Formula & Symmetry & System & measured & Functional & Remark & Result \\
\hline
ZrWS4 & Pc & - & - & GFN1-xTB (tight binding) & without LO-TO splitting & ω_max(Γ) 390 cm^-1 \\
TaW₃Ag & #8 & +2% [001] uniaxial strain, lateral dimensions fixed & - & PET-OMAD-S (machine-learned potential) & - & E(ε) − E(0) 7.505 meV/atom; uniaxial stress (tension positive) 7.263 GPa \\
WMoS₂Se₂ & #156 & +2% [112̄0] uniaxial strain, lateral dimensions fixed & - & PBE+D3(BJ) & doubtful & electron band mass 0.56 m0 \\
Li₃SbO₄ & #31 & - & - & HSE06 & - & calculated Eg (direct) 4.383 eV \\
TaNbN₂ & #5 & - & - & RPBE & - & density of states within about 0.4 eV of the Fermi energy 0.130 states/eV per atom \\
FeTe & #194 & - & FeTe (P4/nmm): ordered moment 2 μB (for Fe, approximate, slightly off-stoichiometric) & WC & - & density of states within about 0.2 eV of the Fermi energy 1.128 states/eV per atom; Fermi velocity averaged over the Fermi surface 2.737 10⁵ m/s; spin polarization near EF -44.56 %; highest spin moment of any atom 2.307 μ_B \\
MgCu₂SnS₄ & #82 & - & - & PET-OMAD-S (machine-learned potential) & - & E_form -0.63 eV per atom \\
PbGeSSe & #26 & (010) biaxial strain, ε = -1.5% & - & PW91 & - & harmonic average of the effective mass of holes over crystal directions 1.579 m0 \\
In & #194 & - & In (face-centred tetragonal, I4/mmm): density 7.3 g/cm³ (293.2 K) & PBEsol & - & a 3.300 angstrom; unit-cell parameter c 10.85 angstrom; theoretical density 7.454 g/cm³; nearest-neighbor distance averaged over all atoms 3.300 angstrom \\
GeSi₃ & #187 & (112̄0) biaxial strain, ε = +0.75% & - & GFN1-xTB (tight binding) & - & volume per atom 22.8 Å^3/atom \\
YAlO₃ & #167 & input structure in space group R3c & YAlO3 (P63/mmc): volume 12.34 Å³/atom (diffraction) & PBEsol & - & volume per atom 10.1 Å^3/atom \\
LaYAl₂O₆ & #155 & +2.4% axial strain in the [0001] direction & - & MACE-MPA-0 (machine-learned potential) & - & volume per atom 11.0 Å^3/atom \\
CuPt-ordered Ga2PAs & R3m & - & GaP0.5As0.5 (alloy, F-43m): band gap 2.05 eV & PBE & - & calculated energy gap 0.64 eV \\
Sr₂HfSnO₆ & #123 & at 5 GPa & - & r²SCAN & - & a 4.057 angstrom; unit-cell parameter c 8.068 angstrom; theoretical density 7.106 g/cm³; nearest-neighbor distance averaged over all atoms 2.185 angstrom; mean Sr-site bond distance (CN = 12) 2.864 angstrom \\
Mo7Ag & C2/m & - & - & WC & - & density of states within about 0.2 eV of the Fermi energy 0.681 states/eV per atom \\
BaMgPCl & P4/nmm & - & - & RPBE & - & volume per atom 29.0 Å^3/atom \\
Cd₃InAlO₆ & #160 & - & - & SevenNet-0 (machine-learned potential) & without LO-TO splitting & ω_max(Γ) 622 cm^-1 \\
Rb₂CdSeSO₆ & #166 & R3̄m ordering, 100% unlike pairs & - & PBEsol & - & E_form -1.48 eV per atom \\
PbCaVO₄ & #107 & - & - & PET-OMat-S (machine-learned potential) & - & lowest zone-centre optic mode frequency (negative when imaginary) 36.05 cm^-1 \\
FeCo₂Ni & #123 & - & - & EAM (force field) & - & stiffness matrix element C44 104.9 GPa \\
AlBiFe₂O₆ & #146 & +1.5% axial strain in the [0001] direction & - & SCAN & - & harmonic average of the effective mass of holes over crystal directions 1.471 m0; highest spin moment of any atom 3.967 μ_B \\
BC₂N & #25 & (100) biaxial strain, ε = -2.25% & - & HSE06@PBE & - & calculated Eg (direct) 3.160 eV \\
hcp Ag & P63/mmc & - & Ag (fcc, Fm-3m): bulk modulus 101 GPa (298 K) & LDA & - & K0 135 GPa \\
Au & #225 & - & volume 16.88 Å³/atom (293 K, diffraction) & PBEsol & - & volume per atom 17.0 Å^3/atom \\